{"compound": "Pb₄Sn₂SiO₈", "space_group": "I4̄m2, No. 119", "method": "MACE-MPA-0+D3(BJ) (machine-learned potential)", "remark": "doubtful: the cell and its end members may not have kept one structure", "energy of mixing from Sn6SiO8 and Pb6SiO8 in the F-43m structure [meV/atom]": -12.46}
{"compound": "GaPdMo", "space_group": "P6̄m2, No. 187", "method": "DFT-HSE06", "density of states within about 0.2 eV of the Fermi level [states/eV per atom]": 0.843, "mean Fermi velocity [10⁵ m/s]": 3.187}
{"compound": "Al₂GaBN₄", "space_group": "I4̄2m, No. 121", "system": "-2% (001) biaxial strain", "method": "DFT-PBEsol", "energy relative to the unstrained cell [meV/atom]": 8.895, "mean in-plane stress, positive in tension [GPa]": -7.716}
{"compound": "Zn₂SiO₄ phase II", "system": "under an applied pressure of 6 GPa", "method": "DFT-r2SCAN", "lattice constant a [Å]": 6.915, "lattice constant c [Å]": 6.376, "density [g/cm³]": 4.855, "mean distance to the nearest neighbour [Å]": 1.716, "shortest distance from Si to its first shell of neighbours [Å]": 1.627, "longest distance from Si to its first shell of neighbours [Å]": 1.627, "observed": "Zn2SiO4 (I-42d) at ambient pressure: a = 7.007, c = 6.464 Å (diffraction structure refinement); Zn2SiO4 (willemite, R-3) at ambient pressure: density = 3.9 g/cm³"}
{"compound": "Zr2Co2NiPd", "space_group": "C2/m", "method": "DFT (LDA)", "density of states within about 0.2 eV of the Fermi level [states/eV per atom]": 1.171}
{"compound": "AlInSc₂N₄", "space_group": "R3m, No. 160", "method": "DFT-r2SCAN", "lowest optical phonon at the zone centre (negative if imaginary) [cm⁻¹]": 115.2, "mean electronic relative permittivity": 7.852, "long-wavelength refractive index (mean over directions)": 2.802}
{"compound": "Sr₂CsO₆I", "space_group": "R3̄, No. 148", "method": "r²SCAN+D4", "formation energy [eV/atom]": -1.92}
{"compound": "ZrTiMo2Si4", "space_group": "Pm", "method": "PET-MAD-S 1.6 (machine-learned potential)", "remark": "doubtful: it relaxed to a cell whose proportions differ from the given one's by over 8%", "volume [Å³/atom]": 15.0}
{"compound": "SrBa2Br5Cl", "space_group": "Cm", "method": "PET-OMAD-S (machine-learned potential)", "shear modulus (Hill average) [GPa]": 9.17, "Young's modulus (Hill average) [GPa]": 24.86, "Poisson's ratio (Hill average)": 0.356, "longitudinal speed of sound in a polycrystal [km/s]": 3.103, "transverse speed of sound in a polycrystal [km/s]": 1.467, "elastic Debye temperature [K]": 150.9}
{"compound": "In₂CuAgTe₄", "space_group": "I4̄, No. 82", "method": "HISS+SOC", "calculated band gap [eV]": 0.97}
{"compound": "Fe₂LaGe₂", "space_group": "I4/mmm, No. 139", "method": "PET-OMAD-S (machine-learned potential)", "remark": "without LO-TO splitting", "highest zone-center phonon [cm-1]": 301}
{"compound": "Cu₉Au₂Ga", "space_group": "P3̄m1, No. 164", "method": "DFT-r2SCAN", "density of states within about 0.4 eV of the Fermi level [states/eV per atom]": 0.300}
{"compound": "CuPtLa₂C", "space_group": "P4/mmm, No. 123", "system": "cell parameters taken from La₂CoCuC", "method": "vdW-DF", "calculated band gap [eV]": 0.00}
{"compound": "VCu₂LiS₄", "space_group": "P4̄2m, No. 111", "method": "DFT-PBEsol", "volume [Å³/atom]": 20.8}
{"compound": "Al₈PAs₃Sb₄", "space_group": "R3m, No. 160", "method": "DFT-PBEsol", "elastic constant C13 [GPa]": 33.90, "elastic constant C33 [GPa]": 123.8, "elastic constant C44 [GPa]": 28.96, "Poisson's ratio (Hill average)": 0.272, "Vickers hardness (empirical estimate) [GPa]": 5.048, "longitudinal speed of sound in a polycrystal [km/s]": 5.241}
{"compound": "CaGe2Si2", "space_group": "P63/mmc", "method": "DFT (LDA)", "remark": "doubtful", "density of states within about 0.2 eV of the Fermi level [states/eV per atom]": 0.290}
{"compound": "Rh3Pd3Zn3InGa2", "space_group": "Cmm2", "method": "DFT-HSE06", "volume [Å³/atom]": 14.4}
{"compound": "AlGa₂InAs₄", "space_group": "Amm2, No. 38", "method": "DFT (LDA)", "calculated band gap [eV]": 0.39}
{"compound": "ErCsTe₂", "space_group": "R3̄m, No. 166", "method": "DFT-r2SCAN", "remark": "not the ground state; doubtful: the cell isn't fully relaxed", "magnetic moment [μB/atom]": 0.75}
{"compound": "RhMn₂B₂", "space_group": "Cmmm, No. 65", "system": "+1.5% [010]/[001] shear strain", "method": "DFT-PBEsol", "density of states within about 0.2 eV of the Fermi level [states/eV per atom]": 0.786, "spin polarisation near the Fermi level [%]": 23.17, "largest spin moment on one atom [μB]": 1.720, "energy relative to the unstrained cell [meV/atom]": 1.041, "shear stress [GPa]": 2.397}
{"compound": "Ag2ZnGeTe4", "space_group": "I-42m", "method": "DFT-r2SCAN", "volume [Å³/atom]": 30.6}
{"compound": "SrZnAsF", "space_group": "P4/nmm", "method": "PBEsol+D3(BJ)", "calculated smallest direct gap [eV]": 0.649}
{"compound": "Ni3In2Ge", "space_group": "P6/mmm", "system": "-0.8% biaxial strain in the (11-20) plane", "method": "DFT-PBEsol", "density of states within about 0.2 eV of the Fermi level [states/eV per atom]": 0.562, "energy relative to the unstrained cell [meV/atom]": 1.314, "mean in-plane stress, positive in tension [GPa]": -1.627}
{"compound": "LuHAt₂", "space_group": "P6₃/mmc, No. 194", "method": "HSE06+D3", "calculated band gap [eV]": 3.31}
{"compound": "beta-Sn", "space_group": "I4₁/amd, No. 141", "system": "-1% (110) biaxial strain", "method": "PET-OMAD-S (machine-learned potential)", "energy relative to the unstrained cell [meV/atom]": 1.429, "mean in-plane stress, positive in tension [GPa]": -0.875}
{"compound": "GaAl3As4", "space_group": "P-43m", "system": "-1.5% biaxial strain in the (001) plane", "method": "PET-OMat-S+D3(BJ) (machine-learned potential)", "energy relative to the unstrained cell [meV/atom]": 3.512, "mean in-plane stress, positive in tension [GPa]": -1.661}
{"compound": "Pb₂Ge₂STe₃", "space_group": "R3m, No. 160", "system": "+2.4% (0001) biaxial strain", "method": "DFT-PBEsol", "calculated smallest direct gap [eV]": 0.541}
{"compound": "Si₅C", "space_group": "P3m1, No. 156", "method": "DFT-HSE06", "volume [Å³/atom]": 16.7}
{"compound": "BaCaLa2Cu", "space_group": "P4/mmm", "method": "mBEEF", "formation energy [eV/atom]": 0.06}
{"compound": "K₂RbTeH", "space_group": "P4/mmm, No. 123", "method": "DFT-PBEsol", "volume [Å³/atom]": 31.1}
{"compound": "Fe₂CaBa₃O₉", "space_group": "P3̄m1, No. 164", "method": "DFT-PBEsol", "magnetic moment [μB/atom]": 0.00}
{"compound": "In₃Cr₂NbHf₆", "space_group": "Cmmm, No. 65", "method": "DFT-PBEsol", "volume [Å³/atom]": 19.1}